First-principles data

La5Ge3 (space group P63/mcm) by BLYP → total magnetic moment per atom 0.00 μB per atom
hercynite (iron(II) aluminate) by rev-vdW-DF2 (remark: in its own antiferromagnetic order) → total magnetic moment per atom 0.00 μB per atom
ε-iron monosilicide by OFR2 → total magnetic moment per atom 0.00 μB per atom; vs experimental value: FeSi (phase not stated): saturation moment per atom 0.1 μB (5 K, disordered alloy, per Fe atom, magnetisation measurements)
fluorite terbium dioxide, 4f electrons treated as valence by DFT-PBEsol (remark: in its own antiferromagnetic order) → total magnetic moment per atom 0.00 μB per atom
cerium dialuminide (CeAl2) (space group Fd-3m) by optB86b-vdW → total magnetic moment per atom 0.31 μB per atom
L12 YPd3 (space group Pm-3m) by DFT-PBE → total magnetic moment per atom 0.00 μB per atom
C14 Laves phase NbFe2 (space group P63/mmc) by BLYP → total magnetic moment per atom 0.33 μB per atom
GdIn3 (space group Pm-3m) by optB86b-vdW (remark: in its own antiferromagnetic order) → total magnetic moment per atom 0.00 μB per atom
lawrencite (iron(II) chloride) by vdW-DF-cx (remark: in its own antiferromagnetic order) → total magnetic moment per atom 0.00 μB per atom; vs experimental value: saturation moment per atom 1.467 μB (single crystal, in a saturating field, 4.2 K, saturation magnetisation above the metamagnetic transition)
cubic Laves phase LaPt2 by MS2 → total magnetic moment per atom 0.00 μB per atom
Zr2Ga (space group I4/mcm) by r2SCANh → total magnetic moment per atom 0.00 μB per atom
EuSe2 (space group I4/mcm) by HSE06+D3 → total magnetic moment per atom 2.33 μB per atom; vs experimental value: saturation moment per atom 2.333 μB (tetragonal, single crystal, in a saturating field, 2 K, isothermal magnetisation)
spinel MnCr2S4 (space group Fd-3m) by rVV10 → total magnetic moment per atom 0.14 μB per atom; vs experimental value: saturation moment per atom 0.186 μB (spinel, low temperature, canted Mn sublattice)
ZrAu2 (space group I4/mmm) by BEEF-vdW → total magnetic moment per atom 0.07 μB per atom
C14 ScFe2 (space group P63/mmc) by vdW-DF-cx → total magnetic moment per atom 0.82 μB per atom; vs experimental value: net moment 0.773 μB/atom (at 4 K, from magnetisation isotherms, on a powder)
orthorhombic heptachromium tricarbide by rev-vdW-DF2 → total magnetic moment per atom 0.00 μB per atom